DFT results

We ran RPBE on HfFe6Ge6-type LuMn6Sn6 and found that its net spin moment is 1.03 μ_B/atom. When rhombohedral MnVO3 (R-3, #148) is calculated with PBEsol+U, the net spin moment is 0.80 μ_B/atom. We ran RPBE on cubic SrZrFe4 (F-43m, #216) (FM ordering) and found that its net spin moment is 1.22 μ_B/atom. We ran SCAN on α-MnTe (P63/mmc) and found that its net spin moment is 0.00 μ_B/atom. We ran PBE on tetragonal La3TiAl2O9 (P4/mmm, #123) (under biaxial strain of +2% in the (001) plane) and found that its net spin moment is 0.04 μ_B/atom. We ran HSE03 on H4CuO2Cl2 (C2/m) (remark: not the ground state) and found that its net spin moment is 0.11 μ_B/atom. When orthorhombic Gd2Co3Si5 (Ibam, #72) is calculated with PBE+U, the net spin moment is 1.46 μ_B/atom. When Ni3CdGe4O8 (Pm) is calculated with HSE06 (remark: not the ground state), the net spin moment is 0.38 μ_B/atom. When cubic FeCo (Pm-3m, #221) (constrained to the TiCo lattice) is calculated with r2SCAN, the net spin moment is 2.47 μ_B/atom. Experimentally, unstrained Fe0.5Co0.5 (Pm-3m) has a saturation moment per atom of 2.42 μB (magnetization). When monoclinic MnV2O6 (C2/m, #12) (external pressure of 12 GPa) is calculated with PBE, the net spin moment is 0.55 μ_B/atom. When beta-FeB (Pnma, #62) (+0.75% axial strain in the [010] direction) is calculated with PBE, the net spin moment is 0.58 μ_B/atom. Measurements on unstrained FeB (FeB type, Pnma) find a saturation moment per atom of 0.56 μB (bulk magnetic measurements). When orthorhombic GeTiCSn (Pmm2, #25) (constrained to the GePbCSn lattice) is calculated with PBE, the net spin moment is 0.11 μ_B/atom. When Mn3FeSi4 (R3) is calculated with PBE, the net spin moment is 0.37 μ_B/atom. When trigonal WReS3Te (P3m1, #156) is calculated with PBE+D3(BJ), the net spin moment is 0.05 μ_B/atom. When monoclinic Ti3VO8 (Cm, #8) is calculated with PBE, the net spin moment is 0.08 μ_B/atom. We ran PBE on Fe2Ni2O (Cmmm) (+1.5% uniaxial strain along [001]) and found that its net spin moment is 1.50 μ_B/atom. We ran LDA+U on MnPbF6 (P4/mmm) (on the lattice of HgPbF6) and found that its net spin moment is 0.47 μ_B/atom. When hcp Ni (P63/mmc) (spins ferromagnetic) is calculated with PBE, the net spin moment is 0.65 μ_B/atom. Experiment gives Ni (fcc, Fm-3m) a saturation moment per atom of 0.6 μB. We ran PBEsol on a 2D sheet of Cr2F3Cl3 (uniaxial ΔL/L0 = +0.8% along the in-plane direction orthogonal to a shortest lattice vector) and found that its net spin moment is 0.75 μ_B/atom. When Ba2TiMnSb4 (I-4m2) is calculated with PBE (remark: doubtful), the net spin moment is 0.38 μ_B/atom. We ran PBEsol on Sr2NiTeO6 (I4/m) and found that its net spin moment is 0.20 μ_B/atom. When PbRuO3 (Pm-3m) is calculated with r2SCAN, the net spin moment is 0.42 μ_B/atom. When cubic Ni2CuAg (F-43m, #216) is calculated with r²SCAN+rVV10, the net spin moment is 0.22 μ_B/atom. When tetragonal TiVO4 (I-4m2, #119) is calculated with revTPSS, the net spin moment is 0.17 μ_B/atom.